Computed values

According to CHGNet 0.3.0 (machine-learned potential), GaInO₃ [R32] (-0.75% (101̄0) biaxial strain) has an E_strain of 0.832 meV atom⁻¹ and a ⟨σ∥⟩ (tension positive) of -1.438 GPa. According to DFT (r2SCAN), Cd₄P₆ICl [C2] (-1.6% (010) biaxial strain) has a unit cell dimension a of 8.060 Å, a lattice parameter b of 9.359 Å, a c-axis lattice parameter of 7.445 Å, a crystallographic density Dx of 4.790 g/cc, an average nearest-neighbor distance ⟨dNN⟩ of 2.424 Å and a minimum first-shell distance around P of 2.182 Å. According to PBE+D3(BJ), β-Sb₂Te₃ has an atomic volume of 30.8 Å^3/atom. As measured, Sb2Te3 (R-3m) has a volume of 31.97 Å³/atom (302 K, diffraction). According to PBE+D3, In3AlP4 [Cm] (-0.8% uniaxial strain along [001]) has a computed band gap of 1.11 eV. Experimentally, In3AlP4 (alloy, P63mc) has a band gap of 2.05 eV (nanostructure, 300 K, cathodoluminescence). According to DFT (PBE), Ga₂Co₃Mn₃ [R3̄m] (-1.2% (0001) biaxial strain) (remark: doubtful) has a net magnetic moment μ of 0.32 μB/atom. According to RPBE, Mo₂NbW [Imm2] has a formation energy of -0.08 eV atom⁻¹. According to DFT (PBE), Zr₂PbBaO₆ [P4/mmm] (uniaxially strained by +1.5% along [110]) has a computed minimum direct band gap of 3.559 eV. At the Stillinger-Weber (force field) level, ZnCd₅S₅Se [P3m1] shows a K0 of 66 GPa. At the DFT (PBE) level, austenite (Fe) (remark: doubtful) shows a net magnetic moment μ of 1.02 μB/atom. As measured, Fe (fcc, Fm-3m) has a saturation moment per atom of 2.5 μB (film, metastable fcc, epitaxial, high-spin, lattice constant 3.65 A). According to DFT (r2SCAN), InAl4Sb5 [R3m] (at 2 GPa) has an atomic volume of 29.6 Å^3/atom. According to DFT (PBEsol), FeSrBaH₆ [F4̄3m] has a unit cell dimension a of 7.594 Å, a crystallographic density Dx of 4.351 g/cc and an average nearest-neighbor distance ⟨dNN⟩ of 1.852 Å. According to DFT (r2SCAN), Hg₆SSe₅ [Cm] (using the Cd₆SSe₅ cell parameters) has an average nearest-neighbor distance ⟨dNN⟩ of 2.612 Å and an average distance from the Hg site to its 4 nearest neighbors of 2.641 Å. According to DFT (PBEsol), cubic perovskite CdCsF₃ [Pm3̄m] (+1% (001) biaxial strain) has an E_strain of 0.976 meV atom⁻¹ and a ⟨σ∥⟩ (tension positive) of 1.166 GPa. According to DFT (PBEsol), SrCaVO4 [I4mm] (-2.4% uniaxial strain along [001]) has an electronic density of states near the Fermi level (within about 0.2 eV) of 0.362 states/eV per atom, a near-EF spin polarization of 81.00 %, a maximum site-projected spin moment of 0.502 Bohr magnetons, an E_strain of 4.854 meV atom⁻¹ and a σ (uniaxial, tension positive) of -4.776 GPa. According to DFT (PBE), Sc₂SeTe₂ [P6̄m2] has an atomic volume of 30.9 Å^3/atom. At the DFT (PBEsol) level, B2 ZnAu [Pm3̄m] shows an atomic volume of 15.4 Å^3/atom. When it is measured, the volume is 15.48 Å³/atom (diffraction). According to EAM (force field), NiFe₇ [P4/mmm] (applied [110]–[001] shear of +3%) has an E_strain of 4.482 meV atom⁻¹ and a shear stress τ of 4.114 GPa. According to DFT (PBEsol), ZrHfSr₂O₆ [P4/mmm] (using the Sr₂HfTiO₆ cell parameters) has an average nearest-neighbor distance ⟨dNN⟩ of 2.163 Å and an average distance from the Zr site to its 6 nearest neighbors of 2.005 Å. At the DFT (PBEsol) level, TaN [I4₁md] (-2% (001) biaxial strain) (remark: doubtful) shows a harmonic average of the effective mass of holes over crystal directions of 0.165 m_e. At the rSCAN level, In₂TeSe [P6̄m2] (remark: doubtful: it includes the strain energy of another functional's geometry) shows a formation energy of -0.55 eV atom⁻¹. At the DFT (r2SCAN) level, In₂AlGa₃N₆ [P31m] shows a computed band gap of 1.66 eV. According to DFT (PBE), Cs₃SbAsBr₉ [P3m1] (using the Cs₃SbAsI₉ cell parameters) has an average nearest-neighbor distance ⟨dNN⟩ of 2.964 Å and a Br-site bond distance averaged over the first neighbor shell of 2.828 Å. At the DFT (PBEsol) level, Pb₅Ge₁₁ [P3m1] (+2% (0001) biaxial strain) shows an electronic density of states near the Fermi level (within about 0.4 eV) of 0.212 states/eV per atom, an E_strain of 6.380 meV atom⁻¹ and a ⟨σ∥⟩ (tension positive) of 1.754 GPa. At the PBE+U level, Cd₂₄Eu₄Dy [I4̄3m] shows a formation energy of -0.20 eV atom⁻¹.